DFT-r2SCAN predicts that the (010) surface of M'-LuTaO4 (P2/c) (10.8 Å film) has an ionization energy of 8.03 eV.
DFT (LDA) gives the (100) surface plane of silver palladium oxide Ag₂PdO₂ (Immm, No. 71) (9.2 Å film) a work function of 5.27 eV.
Measurements on bulk ZnO (zinc blende, F-43m) find a band gap of 3.27 eV. TPSS gives zinc-blende ZnO (110) (9.8 Å film) a calculated band gap of 1.22 eV.
DFT-PBEsol predicts that the sodium lithium niobium oxide NaLi₃Nb₄O₁₂ (R3, No. 146) has a volume of 10.9 Å³ per atom.
PBE+D3(BJ) predicts that Hg substituting for In (site 1 of 2) in CuIn2Te4 (I-4) (1 in 10) (remark: doubtful) has a density of states within about 0.4 eV of the Fermi level of 0.476 states/eV per atom.
DFT-PBEsol predicts that a neutral S vacancy in Pb3S2Se (P-3m1) (24-atom cell) has a mean outward shift of the defect site's first shell of neighbours of -0.052 Å and a largest shift of a host atom of 0.106 Å.
rev-vdW-DF2 predicts that CrGaS2Br2 (Pmm2) has a volume of 22.7 Å³ per atom.
DFT-PBEsol gives scandium orthoaluminate (R3, No. 146) a lattice constant a of 5.148 Å and a lattice constant c of 13.51 Å.
DFT-r2SCAN predicts that a Te-for-Sb substitution (site 1 of 3) in In₂AsSb (P3m1, No. 156) (1 in 9) (remark: doubtful) has a substitution energy of -0.17 eV.
HSEsol predicts that the (100) surface of Ga2AlAs3 (I-4m2) (8.1 Å film) has a calculated smallest direct gap of 2.035 eV.
DFT (LDA) gives the thorium cobalt arsenide ThCo₂As₂ (P4/nmm, No. 129) a calculated band gap of 0.00 eV.
DFT-HSE06 gives a sheet of Ge4SSeTe2 (P21/m) (2 layers) a calculated smallest direct gap of 1.050 eV.
r²SCAN+D3(BJ) gives In5GaSe6 (Cm) a formation energy of -0.66 eV per atom.
DFT (LDA) gives a La-for-Ba substitution in double perovskite IrCaBa₂O₆ (1 in 6) a lattice constant a of 8.225 Å, a mean distance from the doped site to its 12 nearest neighbours of 2.848 Å and a change in volume per atom of -1.055 %.
DFT-HSE06 gives a neutral Sn-on-Si antisite in SnSiO4 (P-421m) (24-atom cell) a calculated widest gap near the Fermi level of 3.839 eV and a calculated gap between filled and empty levels of 3.839 eV.
vdW-DF-cx gives a sheet of ScAuSSe (P3m1, No. 156) (3 layers) (remark: doubtful) a work function of 5.16 eV.
Measurements on BP (F-43m) find a smallest direct gap of 4.25 eV (film, photo- and electroreflectance). DFT-PBE gives wurtzite boron monophosphide (112̄0) (8.0 Å film) a calculated smallest direct gap of 1.654 eV.
TPSS predicts that a neutral O vacancy (site 1 of 8) in Mg2GaAl3O8 (Cm) (28-atom cell) has a calculated widest gap near the Fermi level of 1.722 eV and a calculated gap between filled and empty levels of 1.368 eV.
DFT (LDA) gives Nb₂CN (Imm2, No. 44) a density of states within about 0.4 eV of the Fermi level of 0.512 states/eV per atom.
PBE+D3(BJ) gives HfSTe (P2₁/m, No. 11) a density of states within about 0.4 eV of the Fermi level of 0.161 states/eV per atom.
DFT (LDA) predicts that a N-for-S substitution in PtSnSSe₃ (P3m1, No. 156) (1 in 4) has a density of states within about 0.4 eV of the Fermi level of 0.189 states/eV per atom.
DFT-PBEsol predicts that Pt2RuNiSi4 (Pm) has a density of states within about 0.4 eV of the Fermi level of 0.324 states/eV per atom.
Measurements on NaOH (P21/m) find a volume of 10.98 Å³/atom (diffraction). DFT-PBEsol gives monoclinic NaOH (P21/m) a volume of 10.4 Å³ per atom.
PBE+D3(BJ) predicts that SnGeSb₄Te₈ (Cm, No. 8) has a density of 6.497 g/cm³, a mean distance to the nearest neighbour of 2.982 Å, a lattice constant a of 27.39 Å, a lattice constant b of 4.285 Å, a lattice constant c of 7.432 Å and a β of the conventional cell of 95.29 °.